DFT results

At the LDA level, a sheet of TaMoS2Te2 (Cm) (1 layer) (remark: doubtful) shows an E$_{vac}$ − E$_F$ of 4.97 eV.
At the PBE level, the ScNbSi$_2$(0 1 0) surface (Pmc2$_1$, No. 26) (5.2 Å thick film) shows an E$_{vac}$ − E$_F$ of 3.96 eV.
At the PBE level, the rutile IrO$_2$(1 0 0) surface (4.5 Å thick film) shows an E$_{vac}$ − E$_F$ of 5.98 eV.
At the PBE level, a (110)-oriented film of RuNi (slab thickness ca. 9 Å, Miller indices {100} in the underlying cubic lattice, W substitution at the outermost Ru positions) shows an E$_{vac}$ − E$_F$ of 4.67 eV.
At the r2SCAN+rVV10 level, the Mn$_3$Sn(0001) surface (P6$_3$/mmc, No. 194) (6.4 Å thick film) (remark: doubtful) shows an E$_{vac}$ − E$_F$ of 4.41 eV.
At the PBE level, the CoNi$_2$Al$_3$(10$\bar{1}$0) surface (P$\bar{3}$m1, No. 164) (17.5 Å thick film) shows an E$_{vac}$ − E$_F$ of 4.22 eV.
At the LDA level, the (100) surface of CaMnSi (P4/nmm) (7.8 Å film) shows an E$_{vac}$ − E$_F$ of 3.41 eV.
According to PBE, a (001)-oriented film of Fe (thickness ~10 Å, Co replacing the outermost Fe atoms) has an E$_{vac}$ − E$_F$ of 4.10 eV.
According to PBE+SOC, the W$_3$Ge$_2$Si$_4$(0 0 1) surface (C2/m, No. 12) (13.7 Å thick film) has an E$_{vac}$ − E$_F$ of 4.28 eV.
At the PBEsol level, the hexagonal Ti$_3$Sn(0001) surface (4.7 Å thick film) shows an E$_{vac}$ − E$_F$ of 4.33 eV.
According to PBE, the (001) surface of MnP-type PdSi (Pnma) (9.1 Å film) has an E$_{vac}$ − E$_F$ of 4.62 eV.
At the PBE level, the MoCoNiCu(1 0 0) surface (I$\bar{4}$m2, No. 119) (3.6 Å thick film) shows an E$_{vac}$ − E$_F$ of 4.52 eV.
According to PBEsol, the L10 TiGa(1 1 0) surface (21.6 Å thick film) has an E$_{vac}$ − E$_F$ of 4.09 eV.
At the vdW-DF-C09 level, the ZrGa$_2$(0 1 0) surface (Cmmm, No. 65) (13.0 Å thick film) shows an E$_{vac}$ − E$_F$ of 3.74 eV.
According to PBEsol, the Cs$_2$GeI$_6$(1 1 1) surface (Fm$\bar{3}$m, No. 225) (13.1 Å thick film) has an E$_{vac}$ − E$_F$ of 5.48 eV.
According to PBEsol, the Nb$_3$S$_4$(0001) surface (P6$_3$/m, No. 176) (8.4 Å thick film) has an E$_{vac}$ − E$_F$ of 4.37 eV.
At the PBEsol level, the PtCu$_2$(1 0 0) surface (I4/mmm, No. 139) (4.1 Å thick film) (remark: doubtful: the cell's symmetry or starting geometry may have kept it from a lower structure) shows an E$_{vac}$ − E$_F$ of 5.01 eV.
According to PBE, the (110) surface of PtNiGa2 (P4/mmm) (8.5 Å film) has an E$_{vac}$ − E$_F$ of 4.72 eV.
According to PBE+D3(BJ), a two-dimensional crystal of 1T'-MoTe$_2$ (1 layer thick) has an E$_{vac}$ − E$_F$ of 4.43 eV. As measured, MoTe2 (1T' (monoclinic), P21/m) has a work function of 4.5 eV (film, UPS).
At the optB88-vdW level, the Sc$_3$InN$_4$(0 1 0) surface (C2/m, No. 12) (4.9 Å thick film) shows an E$_{vac}$ − E$_F$ of 3.89 eV.
At the LDA level, the TaW$_2$(0 0 1) surface (Fmmm, No. 69) (6.7 Å thick film) shows an E$_{vac}$ − E$_F$ of 5.13 eV.
According to vdW-DF, the TaVP$_2$(1 0 0) surface (Imm2, No. 44) (8.1 Å thick film) has an E$_{vac}$ − E$_F$ of 4.57 eV.
At the rev-vdW-DF2 level, a sheet of GeBiSbTe4 (Pm) (2 layers) (remark: doubtful) shows an E$_{vac}$ − E$_F$ of 4.45 eV.
According to PBE, the YB$_{12}$(0 0 1) surface (Fm$\bar{3}$m, No. 225) (3.7 Å thick film) has an E$_{vac}$ − E$_F$ of 5.83 eV. In experiments on YB12 (Fm-3m), the work function is 4.6 eV.